First-principles data

MgTaIr2 [P4/mmm] by mBEEF → formation energy -0.58 eV per atom
Ga3B4P7 [R3m] by PET-OMat-S (machine-learned potential) → formation energy -0.17 eV per atom
BaAl2Zn2 intermetallic [I4/mmm] by PBEsol → formation energy -0.25 eV per atom
mercury gallium aluminum selenide HgGaAlSe4 [I-4] by r2SCAN → formation energy -0.72 eV per atom
SrCd2Al3 intermetallic [P6/mmm] by BEEF-vdW → formation energy -0.07 eV per atom
Ta2CN [P3m1] by RPA@r2SCAN → formation energy -0.35 eV per atom
Hf3FeCo2Pt6 intermetallic [C2/m] by HSE06 (remark: doubtful) → formation energy -0.96 eV per atom
Cs2AgPBr6 [Fm-3m] by HSE06 → formation energy -1.04 eV per atom
TaRu4CN4 [P3m1] by AM05 (remark: doubtful: it includes the strain energy of another functional's geometry) → formation energy 0.33 eV per atom
titanium zirconium nitride TiZr3N4 [Pmmm] by PET-MAD-S 1.6 (machine-learned potential) → formation energy -1.94 eV per atom
zinc phosphide Zn2P [Fm-3m] by LDA → formation energy 0.10 eV per atom
Ca2V2O7 [C2/m] by BLYP (remark: doubtful: it includes the strain energy of another functional's geometry) → formation energy -2.99 eV per atom [experiment: Ca2V2O7 (P-1): formation enthalpy = -3083 kJ/mol (298 K, Kubaschewski's thermochemical tables)]
YCu2Ga3 intermetallic [P6/mmm] by AM05 → formation energy -0.43 eV per atom
AgNiP [P-6m2] by GAM (remark: doubtful: it relaxed to a cell whose proportions differ from the given one's by over 8%) → formation energy 0.20 eV per atom
aluminum platinum silicide AlPt2Si2 [C2/m] by r2SCAN+SOC → formation energy -0.54 eV per atom
Cd3HgS3Se [P3m1] by r2SCAN → formation energy -0.66 eV per atom
VRh intermetallic [P2/m] by r2SCAN → formation energy -0.43 eV per atom
ScAg2In4 intermetallic [P4/mmm] by r2SCAN → formation energy -0.24 eV per atom
Rb3SeO4F [P-43m] by SevenNet-0 (machine-learned potential) → formation energy -1.70 eV per atom
B4P3Sb [P3m1] by LDA → formation energy -0.11 eV per atom
barium platinum bismuth oxide BaPtBiO6 [P312] by MS2 (remark: doubtful: it includes the strain energy of another functional's geometry) → formation energy -1.33 eV per atom
TaRuBi intermetallic [F-43m] by r2SCAN+rVV10 → formation energy -0.05 eV per atom
lutetium iridium silicide LuIrSi3 [I4mm] by HSE06 → formation energy -0.80 eV per atom
La2RhAu intermetallic [R3m] by LDA+SOC → formation energy -0.65 eV per atom